fluorite-type Al2Cu, -1% (001) biaxial strain
functional: EAM (force field)
volume: 15.0 Å³/atom
experiment: unstrained Al2Cu (I4/mcm): volume 14.96 Å³/atom (diffraction)

ordered Si2.5Ge0.5C2 (space group R3m)
functional: PBE
volume: 12.2 Å³/atom

HgZnSTe (space group R3m)
functional: PBE
volume: 28.0 Å³/atom

CeCuSiH (space group P-3m1)
functional: PBE
volume: 15.0 Å³/atom